Calculated properties

Compound, Symmetry, Theory, Volume [Å³ per atom], experiment
HfS2, "Fd-3m, no. 227", MACE-MPA-0 (machine-learned potential), 23.3, -
NbWTe4, "Cm, no. 8", rev-vdW-DF2, 25.8, -
Sr2SiO4, "P2_1/m, no. 11", HSE06, 14.9, -
In3GaTe10, "Cm, no. 8", HSE06+D3, 34.9, -
Sc6Al2N, "Fm-3m, no. 225", PET-OMAD-S (machine-learned potential), 18.9, -
AuCu6In2, "C2/m, no. 12", HSE06, 14.7, -
LaCuS2, "P3m1, no. 156", PBEsol, 21.8, LaCuS2 (P21/c): volume = 20.70 Å³/atom (diffraction)
SrCa3Si2, Pmc21, N12, 26.8, -
Mg3Tb, "Fm-3m, no. 225", r2SCAN, 24.3, volume = 24.27 Å³/atom (diffraction)
Co6HfTi2Si6, "Fmmm, no. 69", PBEsol, 12.6, -
YCuSe2, "P3m1, no. 156", PBEsol, 22.3, -
HfTa4Nb5, P4/mmm, PET-OMAD-S (machine-learned potential), 17.9, -
LiAlO2, "R3m, no. 160", MACE-MPA-0 (machine-learned potential), 10.5, "LiAlO2 (P41212): volume = 10.43 Å³/atom (345 K, diffraction)"
Pt4Zn2CdAl, "Amm2, no. 38", PBEsol, 14.8, -
Zr3Co2Sn3, "P-62m, no. 189", PET-OMat-S (machine-learned potential), 19.3, -
Zr2Zn3Sn3, "Pmmm, no. 47", r2SCAN, 19.7, -
Cd3Hg3S2Se4, "P1, no. 1", PBEsol, 27.4, -
Ba2VO4, Fmmm, r2SCAN, 15.2, -
HfZrCoAs, "P2_1/m, no. 11", PBEsol, 16.9, -
CaAu2GaGe, P4/nmm, r2SCAN+SOC, 20.1, -
Ti6InSb2, "P-62m, no. 189", r2SCAN, 19.0, -
kesterite Cu2ZnGeTe4, -, r2SCAN, 27.2, -
TiNbS4, "P2/m, no. 10", rev-vdW-DF2, 18.8, -
La8As5S3, "R-3m, no. 166", MACE-MPA-0 (machine-learned potential), 28.0, -
Sr2AsBr, "I4_1/amd, no. 141", r2SCAN, 32.8, -
Mn6SiGe3, "R3m, no. 160", r2SCAN, 14.6, -
Pd5ZnBi, "P4/mmm, no. 123", r2SCAN, 17.1, -
Li2AcBS4, I-42m, PBEsol, 18.4, -
zircon-type TmCrO4, -, PBEsol, 12.9, volume = 12.74 Å³/atom (diffraction)
Ca2ZnNBi, P4/mmm, PBEsol, 20.1, -
Hf5RuRh4, P4/mmm, r2SCAN, 17.1, -
hexagonal La2O3, "P-3m1, no. 164", r2SCAN, 16.4, La2O3 (Ia-3): volume = 18.62 Å³/atom (diffraction)